formula & space group & case & observed & theory & remark & result \\
\hline
Sr2SnGeF8 & P4mm & - & - & vdW-DF & doubtful: it includes the strain energy of another functional's geometry & formation energy -3.22 eV/atom \\
CrVO$_3$ & R3c & - & - & PET-OMat-S (machine-learned potential) & - & volume 10.5 Å³/atom \\
MgNiO$_2$ & C2/m & - & - & GGA-PBEsol & not the ground state & theoretical band gap 0.91 eV \\
Sc$_3$InGa$_2$N$_6$ & C2/m & C2/m site ordering, fraction of unlike pairs = 53% & - & PET-OMAD-S (machine-learned potential) & - & energy relative to the C2 order -1.449 meV/atom \\
TlYS$_2$ & R$\bar{3}$m & - & - & r²SCANh & - & theoretical band gap 2.23 eV \\
Gd2TlSi3 & Fddd & - & - & PBE+U & - & volume 22.3 Å³/atom \\
B$_4$N$_3$As & Amm2 & in the unit cell of B$_4$N$_3$P & - & rVV10 & - & theoretical band gap 0.00 eV \\
SrAl$_2$B$_2$O$_7$ & R32 & - & - & PW91 & - & formation energy -2.96 eV/atom \\
zinc-blende ZnS & - & [110]–[001] shear strain: +1.5% & - & WC & - & energy relative to the unstrained cell 0.524 meV/atom; shear stress 0.595 GPa \\
LaBi$_2$ & Cmmm & - & - & GGA-PBEsol & - & volume 30.9 Å³/atom \\
ordered ZnS$_{0.5}$Te$_{0.5}$ & R3m & - & - & PET-OMat-S (machine-learned potential) & without LO-TO splitting & highest zone-center phonon 276 cm-1 \\
MgPd & Pm-3m & on the lattice of MgAu & - & EAM (force field) & - & elastic constant C11 53.93 GPa; elastic constant C12 66.90 GPa; elastic constant C44 52.20 GPa \\
wurtzite ZnO & P63mc & - & band gap = 3.2 eV (bulk) & GW (G₀W₀@PBEsol) & - & theoretical band gap 1.88 eV \\
TiPtPd$_2$Si$_4$ & Pm & [010]–[001] shear strain: +6.75% & - & PET-OMAD-S (machine-learned potential) & - & energy relative to the unstrained cell 15.95 meV/atom; shear stress 5.106 GPa \\
SiO$_2$ & C2/c & +1.6% axial strain in the [001] direction & unstrained SiO2 (C2/c): volume = 17.22 Å³/atom (diffraction) & non-SCC DFTB (tight binding) & - & volume 14.1 Å³/atom \\
MnPS$_3$ & C2/m & - & ordered moment = 4.43 μB (for Mn, by neutron diffraction) & LDA+U & - & largest spin moment on one atom 4.341 μB \\